GaAlB<sub>2</sub>N<sub>4</sub> (space group P3m1, no. 156), (11-20) slab, 7.2 Å film / AM05 / EA: 2.74 eV
Al<sub>5</sub>GaSe<sub>6</sub>, 2D slab / PBE (remark: doubtful) / EA: 3.68 eV
In<sub>3</sub>Al<sub>2</sub>NAs<sub>4</sub> (space group R3m, no. 160), (010) slab, 8.1 Å film / PBE+D4 / EA: 4.36 eV
ferroelectric LiNbO<sub>3</sub> (space group R3c, no. 161), (11-20) slab, 7.7 Å film / PBE / EA: 4.16 eV [measured: LiNbO3 (R3c): electron affinity 1.5 eV]
α-GeSe (space group Pnma, no. 62), 2D slab, 2 layers / HSE06@PBE / EA: 3.31 eV [measured: GeSe (Pnma): electron affinity 4.27 eV (ionisation energy less the band gap)]
Ga<sub>2</sub>Al<sub>3</sub>As<sub>5</sub> (space group R3m, no. 160), (11-20) slab, 8.1 Å film / PBEsol / EA: 4.18 eV
GeTe, 2D slab / r2SCAN / EA: 3.40 eV
BP, thin film exposing the (110) face, about 10 Å thick / WC / EA: 5.15 eV
β-HfNI, 2D slab, 3 layers / r2SCAN / EA: 4.02 eV
Ga2Al2C3 (space group R-3m), (11-20) surface, 8.4 Å film / PBE+D3(BJ) / EA: 3.93 eV
orthorhombic ZnGeN<sub>2</sub> (space group Pna2<sub>1</sub>, no. 33), (100) slab, 13.5 Å film / PBE / EA: 4.26 eV
FeSe2 (space group Pa-3), (001) surface, 8.6 Å film / PBE (remark: doubtful) / EA: 4.10 eV
m-GaTe, 2D slab, 2 layers / PBE0@PBE / EA: 3.11 eV
Ge<sub>2</sub>Sb<sub>2</sub>Te<sub>5</sub> (space group Cm, no. 8), (010) slab, 12.2 Å film / HSE06 / EA: 4.07 eV
HfTiO<sub>4</sub> (space group Pc, no. 7), (010) slab, 4.9 Å film / LDA / EA: 4.62 eV
WSSe, 2D slab / PBE0@PBE (remark: doubtful) / EA: 3.31 eV
zinc-blende GaP, (110) slab, 9.7 Å film / PBE+D3 / EA: 4.13 eV [measured: electron affinity 3.74 eV ((110) face, photoemission ionisation energy less the band gap)]
MnBi<sub>2</sub>Te<sub>4</sub> (space group R-3m, no. 166), 2D slab, 1 layer / LDA (remark: not the ground state) / EA: 4.18 eV
Hg<sub>2</sub>P<sub>3</sub>Cl (space group C2/c, no. 15), (001) slab, 7.5 Å film / PBE / EA: 5.20 eV
Al<sub>2</sub>TeSe, Pb incorporated on the Al sublattice (next to 1 Al and 3 Te) in a sheet, 1 in 18 / HSEsol (remark: doubtful) / EA: 3.96 eV
CdCl2-type CoCl<sub>2</sub> (space group R-3m, no. 166), 2D slab, 4 layers / rVV10 / EA: 6.08 eV
AgCuCl<sub>2</sub> (space group P3m1, no. 156), (11-20) slab, 3.9 Å film / PBE / EA: 3.71 eV
InS (space group P6<sub>3</sub>/mmc, no. 194), 2D slab, 1 layer / r2SCAN+D4 / EA: 4.35 eV
CdTiCl6, sheet / r2SCAN / EA: 5.77 eV